Stillinger-Weber (force field) run on Zn2CdS2Se (space group I-4m2) finished: cell volume per atom = 22.6 A^3/atom
PBE+D3(BJ) run on CdSiCS (space group P3m1) finished: cell volume per atom = 15.4 A^3/atom
DFT (PBEsol) run on Ta2YLaO8 (space group P2), [001] axis strained uniaxially by +0.8% finished: cell volume per atom = 12.9 A^3/atom
DFT (PBEsol) run on Sb (space group P4/mmm) finished: cell volume per atom = 28.7 A^3/atom; vs experiment: Sb (R-3m): volume 30.20 Å³/atom (diffraction)
DFT (PBEsol) run on L12 MgAg3 (space group Pm-3m), +1.5% biaxial strain in the (001) plane finished: cell volume per atom = 17.1 A^3/atom; vs experiment: unstrained MgAg3 (Pm-3m): volume 17.34 Å³/atom (diffraction)
GFN1-xTB (tight binding) run on ordered Sn0.375Ge0.625 (space group Pmm2) finished: cell volume per atom = 27.1 A^3/atom
rigid-ion Morse (force field) run on MgZn4O5 (space group Cm), -2% biaxial strain in the (100) plane finished: cell volume per atom = 11.6 A^3/atom
DFT (LDA) run on bcc Co finished: cell volume per atom = 10.3 A^3/atom; vs experiment: Co (Fm-3m): volume 11.13 Å³/atom (diffraction)
PBE+U run on Mg3Eu3Sb4 (space group I-43d) finished: cell volume per atom = 29.9 A^3/atom
PET-OMAD-S (machine-learned potential) run on Ta2O5 (space group Cmmm), biaxial ε_∥ = +3%, (001) plane finished: cell volume per atom = 14.6 A^3/atom; vs experiment: unstrained Ta2O5 (Pmmm): volume 12.73 Å³/atom (diffraction)
DFT (PBEsol) run on ordered Sn0.5Ge0.5 (space group Pmma), [100] axis strained uniaxially by +1.6% finished: cell volume per atom = 28.8 A^3/atom
MACE-MPA-0+D3(BJ) (machine-learned potential) run on ordered SnS1.25Se0.75 (space group P3m1), biaxial ε_∥ = +2.4%, (0001) plane finished: cell volume per atom = 24.3 A^3/atom
MACE-MPA-0 (machine-learned potential) run on NbIr2RuO8 (space group Imm2) finished: cell volume per atom = 11.4 A^3/atom
CHGNet 0.3.0 (machine-learned potential) run on rock-salt PbTe, [001] axis strained uniaxially by +2.4% finished: cell volume per atom = 35.6 A^3/atom; vs experiment: unstrained PbTe (Fm-3m): volume 33.90 Å³/atom (diffraction)
rigid-ion Morse (force field) run on GeSiO4 (space group C2), at 4 GPa finished: cell volume per atom = 14.4 A^3/atom
PET-MAD-S 1.6 (machine-learned potential) run on V2MgO6 (space group C2/m) finished: cell volume per atom = 13.2 A^3/atom; vs experiment: volume 11.28 Å³/atom (diffraction)
PBE+D3(BJ) run on ordered In0.75Ga0.25Se (space group Pm) finished: cell volume per atom = 28.1 A^3/atom
DFT (PBEsol) run on AuCsBr2Cl (space group Cm), at p = 1.5 GPa finished: cell volume per atom = 29.7 A^3/atom
Tersoff (force field) run on ordered Si0.5Ge0.5 (space group Pm) finished: cell volume per atom = 21.3 A^3/atom
PET-OMat-S (machine-learned potential) run on AlGa2P3 (space group Imm2) finished: cell volume per atom = 20.9 A^3/atom
MACE-MPA-0 (machine-learned potential) run on ZnCd2Te3 (space group P3m1), ordering with P3m1 symmetry, 33% of pairs unlike finished: cell volume per atom = 34.4 A^3/atom
PET-OMAD-S (machine-learned potential) run on Ru2CTe (space group Pmn21), biaxial ε_∥ = +1.6%, (001) plane finished: cell volume per atom = 15.3 A^3/atom
DFT (r2SCAN) run on ordered Sn0.125Si0.875 (space group P3m1), biaxial ε_∥ = +1%, (0001) plane finished: cell volume per atom = 22.1 A^3/atom
DFT (PBE) run on NiCoCu2 (space group P2/m) finished: cell volume per atom = 11.5 A^3/atom
SevenNet-l3i5+D3(BJ) (machine-learned potential) run on ordered PbHf0.5Zr0.5O3 (space group R3m), biaxial ε_∥ = +2.4%, (11-20) plane finished: cell volume per atom = 15.1 A^3/atom
GFN1-xTB (tight binding) run on ordered Al0.875Ga0.125As (space group Pm) finished: cell volume per atom = 22.0 A^3/atom
PET-OMat-S (machine-learned potential) run on GaInPSb (space group C2/m) finished: cell volume per atom = 22.5 A^3/atom
DFT (LDA) run on antiperovskite Na3OI, biaxial ε_∥ = -2.4%, (001) plane finished: cell volume per atom = 18.7 A^3/atom
PET-OMAD-S+D3(BJ) (machine-learned potential) run on AlCl3 (space group C2/m), [010] axis strained uniaxially by -0.5% finished: cell volume per atom = 21.0 A^3/atom; vs experiment: unstrained AlCl3 (C2/m): volume 22.09 Å³/atom (diffraction)
DFT (PBEsol) run on Be2CdN2 (space group P-3m1) finished: cell volume per atom = 8.9 A^3/atom
DFT (PBEsol) run on Ni2MnCo3Fe2 (space group Pmmm) finished: cell volume per atom = 10.9 A^3/atom
PET-OMat-S (machine-learned potential) run on calcium-ferrite-type Co2CaO4, [100] axis strained uniaxially by +0.5% finished: cell volume per atom = 9.6 A^3/atom